| formula | symmetry | system | method | remark | result | experiment |
|---|---|---|---|---|---|---|
| RbSnCl2I | P2_1/m | (110)-oriented surface, film thickness 9.2 Å | DFT-r2SCAN | - | surface energy 0.09 J/m² | - |
| CaGaI3 | C2/m | (110)-oriented surface, film thickness 12.9 Å | DFT-HSE06 | - | electron affinity 2.45 eV | - |
| CuAsF5 | C2/c | 2D sheet, 1L | HLE16 | not the ground state | net moment 0.14 μB per atom | - |
| Ni2InSn2 | Pmmn | (100) surface, 4.4 Å film | DFT-PBEsol | - | work function 4.45 eV | - |
| La2Ag2SiSn | P3m1 | (11-20)-oriented surface, film thickness 9.3 Å | WC | doubtful | density of states within about 0.2 eV of the Fermi level 0.396 states/eV per atom | - |
| Ca2CoPt3Si4 | P-4m2 | neutral cobalt antisite on the silicon site (site 2 of 3), 30-atom simulation cell, with respect to the elemental phases | DFT-PBEsol | - | defect formation energy 1.55 eV | - |
| TaNbMoCr | F-43m | (110) surface, 8.9 Å film | DFT-HSE06 | doubtful: it includes the strain energy of another functional's geometry | surface energy 2.89 J/m² | - |
| CoCrAs2 | Pmn21 | (100) surface, 3.5 Å film | r2SCAN+rVV10 | - | net moment 1.01 μB per atom | - |
| FePd5 | Cmmm | (010)-oriented surface, film thickness 17.2 Å | DFT-r2SCAN | - | work function 4.79 eV | - |
| AlIn5P2As3Sb | Pm | - | WC | doubtful: it includes the strain energy of another functional's geometry | energy of mixing from In6P2As3Sb and Al6P2As3Sb in the Pmm2 structure 6.045 meV/atom | - |
| LiCu3TiTe4 | P-43m | - | DFT-HSE06 | - | onset of strong absorption (10 per μm) 2.372 eV; reflectance at 589 nm 31.63 %; refractive index at 589 nm 3.570; extinction coefficient at 589 nm 0.009; refractive index at 193 nm 2.158; extinction coefficient at 193 nm 1.444 | - |
| Sr3TiFe2O9 | P-3m1 | neutral missing strontium atom (site 1 of 2), 45-atom simulation cell, with respect to the elemental phases | DFT-r2SCAN | - | defect formation energy 8.93 eV | - |
| Ga6Al2P7Sb | P1 | neutral gallium antisite on the phosphorus site (site 7 of 7), 32-atom simulation cell, with respect to the elemental phases | DFT-r2SCAN | - | defect formation energy 2.66 eV | - |
| CoAl12 | Im-3 | (001) surface, 3.7 Å film | optPBE-vdW | doubtful: the k-mesh, or the interpolation on it, may be too coarse | density of states within about 0.2 eV of the Fermi level 0.554 states/eV per atom | - |
| Zr2ZnN | R-3m | - | PET-OMat-S (machine-learned potential) | - | energy of formation -1.03 eV per atom | - |
| CaGa4O7 | C2/c | tungsten-for-calcium substitution, sublattice concentration 1/4 | DFT (LDA) | doubtful: it includes the strain energy of another functional's geometry | substitution energy 8.71 eV | - |
| In4FeRu3Ga4 | Imm2 | - | DFT-PBEsol | doubtful: the cell and its end members may not have kept one structure | energy of mixing from InRuGa and InFeGa in the Cmcm structure 15.96 meV/atom | - |
| NaLaTi2O6 (sodium lanthanum titanate) | Pmn2_1 | - | DFT-HSE06 | - | calculated widest gap near the Fermi level 3.668 eV; calculated gap between filled and empty levels 3.668 eV | - |
| Ra2CaSeO6 | Fm-3m | - | PET-MAD-S 1.6 (machine-learned potential) | - | shear modulus (Hill average) 73.61 GPa; Young's modulus (Hill average) 180.9 GPa; elastic constant C11 209.3 GPa; elastic constant C12 61.98 GPa; elastic constant C44 73.56 GPa; Poisson's ratio (Hill average) 0.229 | - |
| RhCo2 | P4/nmm | - | AM05 | - | calculated band gap 0.00 eV | - |
| FeCo4Ga3 | R-3m | iridium-for-cobalt substitution (8-fold site), sublattice concentration 1/16 | optPBE-vdW | doubtful: it includes the strain energy of another functional's geometry | substitution energy -0.05 eV | - |
| RhCo4 | R-3m | (10-11)-oriented surface, film thickness 8.8 Å | PBEsol+DMFT | - | largest lasting moment of a d shell in the paramagnet 1.374 μB; largest instantaneous moment of a d shell 1.816 μB; mass enhancement of the quasiparticles 2.617 | - |
| GeSi4C2 | Cm | neutral missing silicon atom (site 4 of 8), 42-atom simulation cell, with respect to the elemental phases | PET-MAD-S 1.6 (machine-learned potential) | - | defect formation energy -0.19 eV | - |
| Mg2FePd9 | P4/mmm | neutral magnesium antisite on the palladium site (site 3 of 4), 48-atom host supercell | BEEF-vdW | - | density of states within about 0.4 eV of the Fermi level 0.812 states/eV per atom; spin polarisation near the Fermi level -18.45 %; largest spin moment on one atom 3.195 μB | - |
| Mg2Cd3Se2Te3 | I-4m2 | (100)-oriented surface, film thickness 6.7 Å | DFT-r2SCAN | - | surface energy 0.37 J/m² | - |
| Au2Al | Fm-3m | (110)-oriented surface, film thickness 4.2 Å | DFT-PBEsol | - | work function 4.80 eV | - |
| A15 Ti3Ir | - | zinc-for-iridium substitution, sublattice concentration 1/8 | DFT-r2SCAN | - | lattice constant a 5.003 Å; mean distance from the doped site to its 12 nearest neighbours 2.838 Å; change in volume per atom 0.432 % | - |
| BaMnAlIn2 | P4/mmm | - | DFT-HSE06 | - | elastic Debye temperature 295.0 K | - |
| Pb5S2SeTe2 | Imm2 | (010) surface, 9.3 Å film | HSEsol | - | calculated smallest direct gap 1.407 eV | - |
| Ru2Co3 | Immm | - | DFT (LDA) | - | density of states within about 0.2 eV of the Fermi level 1.458 states/eV per atom; spin polarisation near the Fermi level -27.20 %; largest spin moment on one atom 1.435 μB | - |
| orthorhombic magnesium germanium nitride | Pna2_1 | platinum-for-magnesium substitution, sublattice concentration 1/8 | rSCAN | doubtful | calculated widest gap near the Fermi level 0.867 eV | MgGeN2 (Pna21): band gap = 4.28 eV (film, optical transmittance) |
| Ga2Al5P4As3 | R3m | silicon-for-phosphorus substitution (site 3 of 4), sublattice concentration 1/16 | DFT-PBEsol | doubtful: the moment doesn't fit the electron count, so bands are partly filled on this k-mesh | net spin moment of the cell 0.556 μB; largest spin moment on one atom 0.097 μB | - |